Calculated properties

| Crystal | Symmetry | Case | Theory | Remark | Result | lab value |
|---|---|---|---|---|---|---|
| OsFeNi6 | C2/m | -1.5% biaxial strain in the (001) plane | DFT (PBE) | - | D(E) averaged from about 0.2 eV below to about 0.2 eV above E$_F$ 1.122 states/eV per atom; spin polarization near the Fermi level -17.02 %; largest local magnetic moment (spin contribution) 2.882 μB; energy difference ΔE with respect to the unstrained lattice 5.674 meV per atom; average in-plane stress (tensile positive) -5.546 GPa | - |
| Zn$_4$SnSiO$_8$ | F-43m, cubic | +3.6% shear deformation between [110] and [001] | PET-OMat-S (machine-learned potential) | - | energy difference ΔE with respect to the unstrained lattice 2.967 meV per atom; τ 2.368 GPa | - |
| SnGeSe$_2$ | P2$_1$/m, monoclinic | ordered, space group Pm, 0% unlike pairs | DFT (PBE) | doubtful: it includes the strain energy of another functional's geometry | energy difference ΔE with respect to the Pmc21 ordered configuration 4.987 meV per atom | - |
| RhCuAl | Pmmm | - | DFT (PBEsol) | - | formation energy per atom 0.11 eV/atom | - |
| Sc$_5$AlN$_6$ (scandium aluminum nitride) | P31m, trigonal | - | SevenNet-l3i5 (machine-learned potential) | - | lowest optical-branch frequency at the BZ center (negative for an imaginary mode) 170.3 1/cm | - |
| InTe | C2/m | - | PBE+D3(BJ) | - | atomic volume 30.5 A^3/atom | InTe (Fm-3m): volume 29.22 Å³/atom (diffraction) |
| ScAlN$_2$ (scandium aluminum nitride) | P4/mmm, tetragonal | - | DFT (PBE) | - | calculated energy band gap 0.72 eV | - |
| ZnGeN2 | R3m | - | PBE+D3(BJ) | doubtful: it includes the strain energy of another functional's geometry | formation energy per atom -0.08 eV/atom | - |
| Ba$_4$Ti$_2$PtO$_{10}$ (barium titanium platinum oxide) | Cmce, orthorhombic | uniaxially strained by +2% along [010] | HSE06 hybrid DFT | - | calculated minimum direct energy gap 3.737 eV | - |
| intermetallic LiGa$_2$ | P6/mmm, hexagonal | - | DFT (PBEsol) | doubtful | D$_{calc}$ 4.957 g/cc; mean nearest-neighbour distance 2.644 Å; a-axis length 4.339 Å | - |
| Mg3CdO4 | Pm-3m | - | rev-vdW-DF2 | - | atomic volume 10.7 A^3/atom | - |
| CoNiSi$_4$ (cobalt nickel silicide) | P4/mmm, tetragonal | uniaxially strained by +0.75% along [001] | GFN1-xTB (tight binding) | - | atomic volume 14.2 A^3/atom | - |
| Li$_2$PtMnF$_7$ (lithium platinum manganese fluoride) | Imma, orthorhombic | - | PBE+U | - | atomic volume 13.6 A^3/atom | - |
| Ru$_4$SiGe | P-6m2, hexagonal | - | MACE-MPA-0 (machine-learned potential) | - | lowest optical-branch frequency at the BZ center (negative for an imaginary mode) -93.25 1/cm | - |
| LiCuIBr | P3m1, trigonal | - | PBE+U+SOC | - | Hill-averaged shear modulus G$_H$ 8.94 GPa; Young's modulus (Voigt–Reuss–Hill average) 23.83 GPa; stiffness matrix element C11 41.65 GPa; stiffness matrix element C12 21.54 GPa; stiffness matrix element C13 13.87 GPa | - |
| Mo$_2$SeTe$_3$ | P3m1, trigonal | uniaxially strained by -1% along [0001] | rVV10 | - | lowest optical-branch frequency at the BZ center (negative for an imaginary mode) 24.61 1/cm | - |
| niobium monoarsenide | I4$_1$md, tetragonal | - | r2SCAN meta-GGA | without LO-TO splitting | ω$_{max}$(Γ) 268 1/cm | highest zone-centre phonon 268.2 cm⁻¹ (non-centrosymmetric body-centred tetragonal (NbAs type), single crystal, 300 K, polarized micro-Raman) |
| PdNi$_3$Sn$_2$Si$_2$ (palladium nickel tin silicide) | Pm, monoclinic | -1.5% equibiaxial strain in (001) | WC | - | atomic volume 15.2 A^3/atom | - |
| 4H-carborundum | - | +1% equibiaxial strain in (0001) | GW (G0W0@PBE) | - | calculated minimum direct energy gap 4.305 eV | unstrained SiC (3C, F-43m): smallest direct gap 6.0 eV (298 K) |
| Ga$_2$TeSe | P-6m2, hexagonal | - | SevenNet-0+D3(BJ) (machine-learned potential) | - | K$_0$ 27 GPa | - |
| Bi$_6$TeSe$_5$ | P3m1, trigonal | -1.5% equibiaxial strain in (0001) | PET-OMAD-S+D3(BJ) (machine-learned potential) | - | energy difference ΔE with respect to the unstrained lattice 1.820 meV per atom; average in-plane stress (tensile positive) -0.714 GPa | - |
| Ga$_3$Al$_2$Sb$_5$ (gallium aluminum antimonide) | R3m, rhombohedral | 6 GPa | BLYP | doubtful: the gap is so narrow that the bands may be inverted | harmonic average of the effective mass of holes over crystal directions 0.391 m0 | - |
| germanium(II) selenide | - | sheet, isotropic in-plane strain of +2% | PET-OMat-S (machine-learned potential) | doubtful: it relaxed to a cell whose proportions differ from the given one's by over 8%; without LO-TO splitting | ω$_{max}$(Γ) 236 1/cm | - |
| CaPbZr$_2$O$_6$ (calcium lead zirconium oxide) | Pmm2, orthorhombic | 2.5 GPa | HSE06@PBE | - | calculated minimum direct energy gap 4.657 eV | - |
| Mg$_2$SnZrS$_2$O$_4$ | I4/m, tetragonal | - | DFT (PBE) | - | calculated energy band gap 1.52 eV | - |
| B2 RuZr | - | - | PET-OMat-S (machine-learned potential) | - | atomic volume 17.5 A^3/atom | volume 17.21 Å³/atom (diffraction) |
| intermetallic Ti$_2$CuAl | Pmmm, orthorhombic | +3% shear deformation between [001] and [100] | PW91 | - | calculated energy band gap 0.00 eV | - |
| intermetallic CuCd | Pm-3m, cubic | - | AM05 | - | D(E) averaged from about 0.2 eV below to about 0.2 eV above E$_F$ 0.257 states/eV per atom; average electron speed at the Fermi level 13.98 10⁵ m/s | - |
| AlBiO4 | P3121 | - | DFT (PBEsol) | - | calculated minimum direct energy gap 1.233 eV | - |
| arsenic(V) fluoride | I4/m, tetragonal | -1.6% equibiaxial strain in (001) | DFT-LDA | - | atomic volume 11.5 A^3/atom | unstrained AsF5 (P63/mmc): volume 15.42 Å³/atom (diffraction) |
| NbW$_4$MoC$_6$ (niobium tungsten molybdenum carbide) | P-6m2, hexagonal | -1% equibiaxial strain in (0001) | DFT (PBEsol) | - | D(E) averaged from about 0.4 eV below to about 0.4 eV above E$_F$ 0.259 states/eV per atom; energy difference ΔE with respect to the unstrained lattice 5.779 meV per atom; average in-plane stress (tensile positive) -8.779 GPa | - |
| Li$_3$BiS$_3$ (lithium bismuth sulfide) | R3c, rhombohedral | - | PET-MAD-S 1.6+D3(BJ) (machine-learned potential) | - | formation energy per atom -1.18 eV/atom | - |